Simulation summary

Compound, Space group, System, Method, Theoretical VBM–CBM gap [eV], observed
niobium dioxide (NbO₂), -, 2D sheet, optB88-vdW, 0.00, -
trigonal MoWN₂(112̄0) slab, No. 156, 5.8 Å thick film, GGA-PBE, 0.00, -
SnO, Pmn21, "sheet, 3 layers", HSE06@PBE, 2.47, "SnO (P4/nmm): optical gap 4.2 eV (nanostructure, 1 layer, electron energy-loss onset)"
trigonal Si₆SnGe₅, No. 157, -, PBE0, 1.55, -
orthorhombic Ga₃InAs₂Sb₂, No. 42, -, GGA-PBE, 0.00, -
tetragonal Al₂Ga(001) slab, No. 139, 5.9 Å thick film, PBE+D2, 0.00, -
monoclinic WVO₅, No. 6, -, SCAN, 0.00, -
orthorhombic Al₂Ru₃Nb(010) slab, No. 65, 6.4 Å thick film, GGA-PBEsol, 0.00, -
alpha-germanium selenide, No. 62, "2D sheet, 2 monolayers", rev-vdW-DF2, 1.00, "GeSe (Pnma): band gap 1.26 eV (nanostructure, 4 layers, diffuse reflectance)"
cubic perovskite cesium calcium bromide, No. 221, -, HSE, 5.55, -
monoclinic VTaH(010) slab, No. 8, 8.0 Å thick film, GGA-PBEsol, 0.00, -
monoclinic Ga₄In₂Se₃S₃, No. 8, -, HSE06@PBE, 1.73, -
orthorhombic WRuO₅(010) slab, No. 38, 5.9 Å thick film, GGA-PBEsol, 0.00, -
cubic MoNb(110) slab, No. 221, 11.4 Å thick film, GGA-PBEsol, 0.00, -
NaGeN, P63mc, "(11-20) surface, 4.7 Å film", PBE+D3, 1.23, -
cubic indium phosphide(110) slab, No. 216, 4.2 Å thick film, HSE06@PBE, 2.46, bulk InP (F-43m): band gap 1.3 eV (300 K)
zinc-blende GaP, F-43m, "(110) surface, 21.1 Å film", GGA-PBEsol, 0.95, "bulk GaP (zinc blende, F-43m): band gap 2.26 eV (indirect)"
AgCuS, Cmcm, "(100) surface, 7.8 Å film", GGA-PBEsol, 1.46, "bulk AgCuS (room-temperature orthorhombic (beta), Cmc21): band gap 1.25 eV (powder, 300 K, diffuse reflectance)"
β-Ge3N4, P63/m, "(0001) surface, 7.7 Å film", HSE06@PBE, 1.95, -
orthorhombic RbO(100) slab, No. 71, 10.4 Å thick film, HSE06@PBE, 2.44, -
rhombohedral GaInSc₂O₆, No. 146, -, r²SCAN0, 6.08, -
monoclinic SnPb₂S₂Se, No. 5, -, GGA-PBEsol, 0.00, -
Cs2ZrI6, Fm-3m, "(111) surface, 20.0 Å film", GGA-PBEsol, 1.74, -
orthorhombic SiGe(100) slab, No. 51, "9.9 Å slab, dangling bonds saturated with H", HSE03, 1.58, "Si0.5Ge0.5 (alloy, amorphous): optical gap 1.43 eV (film, hydrogenated a-Si,Ge:H, about 50 at.% Ge, magnetron sputtered, Tauc plot)"